Calculated properties

crystal, space group, case, experiment, theory, atomic volume [Å^3/atom]
C6Si3Ti2V, P3m1, at 2 GPa, -, DFT (r2SCAN), 11.3
Al2AsIn4P5, P3m1, under biaxial strain of -0.8% in the (0001) plane, -, DFT (PBEsol), 23.8
C3H6N8, P-1, at 0.5 GPa, "C3H6N8 (P-1) at ambient pressure: volume = 8.57 Å³/atom (150 K, diffraction)", r2SCAN+D3(BJ), 8.2
AgBiCu2F8, I-4, -3.6% strain applied along the [110] axis, -, DFT (r2SCAN), 13.3
CuIr2Zr3, Cmmm, -3% strain applied along the [001] axis, -, DFT (PBEsol), 17.1
Br4Cl2InLu, C2, -, -, optB88-vdW, 30.7
Cu3V, P6_3/mmc, -, -, SevenNet-0 (machine-learned potential), 12.1
LaOs2In2B, P4/mmm, -, -, BEEF-vdW, 19.2
Fe5Ta3, R32, -, -, MACE-MPA-0 (machine-learned potential), 13.6
M-type LuTaO4, C2/c, +2% biaxial strain in the (100) plane, unstrained LuTaO4 (P2/c): volume = 11.92 Å³/atom (diffraction), hybrid DFT (HSE06), 12.3
Al4Se8Sn, R3m, -, -, DFT (PBEsol), 22.6
ZrO2 (zirconia), C2/m, -, ZrO2 (P21/c): volume = 11.72 Å³/atom (diffraction), MACE-MPA-0 (machine-learned potential), 15.4
C2O4P4Se3, C2/c, -, -, r2SCAN+D3(BJ), 19.3
Ga2O8SbTa, Cmmm, at 6 GPa, -, DFT (r2SCAN), 10.6
Sc3Au2Ag, P4/mmm, -, -, MACE-MPA-0 (machine-learned potential), 20.0
CFeY2, Immm, under biaxial strain of +1% in the (001) plane, -, SOGGA, 20.1
Ca4CdSn2, R-3m, at 8 GPa, -, DFT (PBEsol), 25.5
LuAlH6, R-3m, at 2 GPa, -, DFT (PBEsol), 7.6
AgMgSe4Zn2, Fmm2, -, -, DFT (r2SCAN), 24.4
Cu8Pd, I4/mmm, -, -, MEAM (force field), 11.9
Cu2S5Sc2, P4_2/m, -, -, DFT (PBEsol), 17.8
Ir4Nb5Pd, P4/mmm, -, -, PET-MAD-S 1.6 (machine-learned potential), 16.0
LaAlP2O6, R-3m, at 10 GPa, -, DFT (r2SCAN), 10.8
Li2PbS2Se2Sn, P2, under biaxial strain of +0.75% in the (001) plane, -, DFT (PBEsol), 23.3
Ge3U, Pm-3m, -, volume = 18.60 Å³/atom (diffraction), rVV10, 19.3
Pt, Im-3m, -, Pt (Fm-3m): volume = 15.08 Å³/atom (diffraction), BEEF-vdW, 16.1
AsB2Sb, Cm, "Cm chemical order, 44% hetero-pairs", -, DFT (PBEsol), 15.6
GaIn3Te4, Pmmm, -0.8% strain applied along the [010] axis, -, DFT (PBEsol), 28.1
Mn3Fe3Pd2Ni4, P2/m, -, -, DFT (PBEsol), 12.1
InVO4, Cmcm, +2% biaxial strain in the (001) plane, unstrained InVO4 (Cmcm): volume = 13.53 Å³/atom (diffraction), PET-MAD-S 1.6 (machine-learned potential), 13.9
Ni3Cu2, R-3m, -, -, EAM (force field), 11.3
O7SrTi3, P2_1/m, -, -, DFT (r2SCAN), 12.2